BaV6O11 [P63/mmc] / r²SCAN+D4 / cell parameter a 5.790 Å / lattice parameter c 13.188 Å
RbPb₂Cl₅ [P2₁/c] / r²SCANh / cell parameter a 9.007 Å / unit-cell edge length b 8.068 Å / lattice parameter c 12.609 Å / unit-cell angle β 90.16 degrees
rock-salt YbS [Fm-3m] / r²SCAN+D3 / cell parameter a 5.518 Å [measured: a = 5.691 Å]
kotoite (trimagnesium diborate) / LDA / cell parameter a 4.456 Å / unit-cell edge length b 5.309 Å / lattice parameter c 8.329 Å [measured: a = 4.497, b = 5.398, c = 8.416 Å (diffraction, on the paper's own axes)]
benitoite-type BaTiSi₃O₉ / r²SCAN+D3 / cell parameter a 6.632 Å / lattice parameter c 9.775 Å [measured: a = 6.64, c = 9.795 Å (benitoite)]
cotunnite-type PbBr2 [Pnma] / vdW-DF3-opt2 / cell parameter a 7.985 Å / unit-cell edge length b 4.729 Å / lattice parameter c 9.605 Å [measured: a = 8.068, b = 4.767, c = 9.466 Å (diffraction, on the paper's own axes)]
MnP-type platinum monogermanide / HSE06+D3 / cell parameter a 5.698 Å / unit-cell edge length b 3.628 Å / lattice parameter c 6.034 Å [measured: a = 5.719, b = 3.697, c = 6.084 Å (diffraction, on the paper's own axes)]
B2 caesium chloride / vdW-DF3-opt2 / cell parameter a 4.075 Å [measured: a = 4.12 Å (CsCl structure, 293 K)]
Mo₅Ge₃ [P6₃/mcm] / optB88-vdW / cell parameter a 7.456 Å / lattice parameter c 5.149 Å
cerium monosulfide (CeS) [Fm3̄m] / revTPSS / cell parameter a 5.654 Å [measured: a = 5.78 Å (NaCl type)]
covellite CuS [P63/mmc] / MS2 / cell parameter a 3.777 Å / lattice parameter c 16.303 Å [measured: a = 3.76, c = 16.2 Å (covellite)]
ZrGeTe₄ [Cmc2₁] / PBEsol / cell parameter a 3.957 Å / unit-cell edge length b 15.936 Å [measured: a = 3.986, b = 15.95, c = 11.021 Å (orthorhombic layered, single crystal XRD, on the paper's own axes)]
strontianite (strontium carbonate) [Pnma] / r2SCAN / cell parameter a 5.992 Å / unit-cell edge length b 5.115 Å / lattice parameter c 8.430 Å [measured: a = 5.11 Å (oP20, on the paper's own axes)]
rock-salt LaP [Fm-3m] / AM05 / cell parameter a 5.982 Å [measured: a = 6.025 Å (X-ray diffraction)]
jeppeite (potassium hexatitanate) / HSEsol / cell parameter a 15.489 Å / unit-cell edge length b 3.753 Å / lattice parameter c 9.035 Å / unit-cell angle β 99.81 degrees
terbium iron garnet (TbIG) / vdW-DF3-opt2 / cell parameter a 12.336 Å [measured: a = 12.45 Å (garnet)]